Computed values

DFT-PBEsol gives MgPd2Al (space group Fm-3m) a near-Fermi-level density of states (DOS, window half-width ≈ 0.2 eV) of 0.379 states/eV per atom, an avg. Fermi velocity vF of 9.210 10⁵ m/s, a direction-averaged Drude plasma frequency of 8.048 eV and a mean ρ0 × λ over crystal directions of 7.658 10⁻¹⁶ Ω m².
WC gives ordered K0.5Na0.5Mg0.5Zn0.5P (space group Pmm2, No. 25) (remark: doubtful: it includes the strain energy of another functional's geometry) a mixing enthalpy with respect to P4mm KNaMg2P2 and P4mm KNaZn2P2 of -4.674 meV per atom.
DFT (r2SCAN) gives Ag3AsSe4 (space group P-43m, No. 215) a heat of formation of -0.07 eV per atom.
DFT-PBEsol gives GaAlNP (space group R3m) (-1% biaxial strain in the (0001) plane) an E(ε) − E(0) of 2.215 meV per atom and a mean in-plane stress (negative in compression) of -2.269 GPa.
hybrid DFT (HSE06) predicts that ordered In0.6Al0.4P0.8Sb0.2 (space group Imm2, No. 44) (-1.6% strain applied along the [100] axis) has a cell length a of 4.060 Å, a b lattice parameter of 4.153 Å, a c lattice constant of 29.55 Å, a ρ_calc of 4.293 g cm⁻³, an average nearest-neighbor distance of 2.482 Å and a d_min(In–first shell) of 2.536 Å.
MACE-MPA-0 (machine-learned potential) gives K2SrZn2S4 (space group C2/m) a mean atomic volume of 26.3 Å³ per atom.
hybrid DFT (HSE06) gives InZn2Y3 (space group P4/mmm, No. 123) a heat of formation of -0.48 eV per atom.
HISS gives AuTi3N (space group Pm-3m, No. 221) (biaxially strained by +3% in the (001) plane) a computed band gap of 0.00 eV.
SevenNet-0 (machine-learned potential) predicts that ScTiP2 (space group P4/mmm) has a mean atomic volume of 17.2 Å³ per atom.
DFT (r2SCAN) predicts that D0a Cu3Ti (-1% strain applied along the [100] axis) has a mean atomic volume of 12.5 Å³ per atom.
DFT-PBEsol gives Al3LuO6 (space group R3, No. 146) an elastic stiffness coefficient c33 of 312.5 GPa, an elastic stiffness coefficient c44 of 103.4 GPa, a highest Gamma-point phonon wavenumber of the calculated cell of 727.2 cm-1, a Hill-averaged Poisson ratio of 0.273, a polycrystalline P-wave velocity of 7.489 km/s and a transverse elastic wave velocity in the polycrystal of 4.188 km/s.
DFT-PBEsol predicts that Ta2C (space group Pnnm, No. 58) has a near-Fermi-level density of states (DOS, window half-width ≈ 0.2 eV) of 0.289 states/eV per atom, a direction-averaged Drude plasma frequency of 3.384 eV and a mean ρ0 × λ over crystal directions of 20.97 10⁻¹⁶ Ω m².
DFT (r2SCAN) gives VMoF6 (space group R-3) (remark: doubtful) an average electron effective mass of 2.44 mₑ.
DFT-PBEsol gives ordered In0.5Al0.5As0.75Sb0.25 (space group R3m, No. 160) (+3% strain applied along the [1-100] axis) (remark: without LO-TO splitting) a highest optical phonon frequency at Γ of 343 cm-1.
DFT-PBEsol predicts that GaAuZr2 (space group P4/mmm, No. 123) has a Debye temperature (elastic) of 279.1 K.
DFT (r2SCAN) predicts that CV2 (space group P-3m1, No. 164) has a mean atomic volume of 10.8 Å³ per atom. In the lab, CV2 (Pbcn) shows a volume of 10.99 Å³/atom (diffraction).
hybrid DFT (HSE06) predicts that GaY3O6 (space group Cmc2_1, No. 36) (P = 12 GPa) has a maximum first-shell bond length around gallium of 1.853 Å and a (V − V0)/V0 of -6.712 %.
r2SCAN+D3(BJ)-ATM predicts that ZnHfS2O (space group Cc) has a mean atomic volume of 17.3 Å³ per atom.
r2SCAN+D3(BJ)-ATM gives RbSiH2 (space group C2, No. 5) (biaxially strained by +2% in the (100) plane) (remark: without LO-TO splitting) a highest optical phonon frequency at Γ of 1941 cm-1.
hybrid DFT (HSE06) gives ZnNiRuTi (space group Pmmm, No. 47) (remark: doubtful: it includes the strain energy of another functional's geometry) a heat of formation of -0.51 eV per atom.
DFT-PBEsol gives Zn2LaBaSi2 (space group P-3m1, No. 164) a bulk elastic modulus of 64 GPa.
DD-r2SCANH predicts that In3Cd3P3Se2S (space group Cm, No. 8) (P = 1 GPa) has a computed lowest direct bandgap of 1.762 eV.
BLYP predicts that zinc-blende GaSb (space group F-43m, No. 216) (+6.75% shear, axes [110] and [001]) (remark: without LO-TO splitting) has a highest optical phonon frequency at Γ of 199 cm-1. Experiment gives GaSb (F-43m) a highest zone-centre phonon of 226 cm⁻¹ (by Raman scattering, on a bulk sample).
hybrid DFT (HSE06) gives SnB2TiSe6 (space group R-3, No. 148) a computed lowest direct bandgap of 1.087 eV.
DFT (r2SCAN) predicts that Al2PtW (space group P4/mmm, No. 123) has a computed band gap of 0.00 eV.
DFT-PBEsol predicts that calcite LuBO3 (space group R-3c) has a heat of formation of -3.14 eV per atom.
DFT (r2SCAN) gives Ag4Ge2S2Te3Se (space group P1) a Hill-averaged shear modulus GH of 13.00 GPa, a Young's modulus E in the Hill approximation of 35.64 GPa, a Hill-averaged Poisson ratio of 0.371, a polycrystalline P-wave velocity of 3.350 km/s and a transverse elastic wave velocity in the polycrystal of 1.518 km/s.
PET-MAD-S 1.6 (machine-learned potential) gives ordered Hg0.4Zn0.6S0.4Te0.6 (space group Imm2, No. 44) (remark: without LO-TO splitting) a highest optical phonon frequency at Γ of 272 cm-1.
GFN1-xTB (tight binding) predicts that In6NP4As (space group R3) (+2% biaxial strain in the (0001) plane, other dimensions held) has a lowest optical phonon frequency at Γ (imaginary shown as negative) of 45.67 cm-1.
hybrid DFT (HSE06) gives Au3Si (space group P6_3/mmc, No. 194) a mean atomic volume of 17.1 Å³ per atom.
MACE-MPA-0 (machine-learned potential) predicts that SrMgGa2 (space group Fm-3m) has a bulk elastic modulus of 33 GPa.
HSEsol gives zinc-blende InP (space group F-43m) (+1.8% shear strain between [001] and [110]) (remark: without LO-TO splitting) a highest optical phonon frequency at Γ of 310 cm-1. In experiments on unstrained InP (zinc blende (B3), F-43m), the highest zone-centre phonon is 306.9 cm⁻¹ (confocal micro-Raman).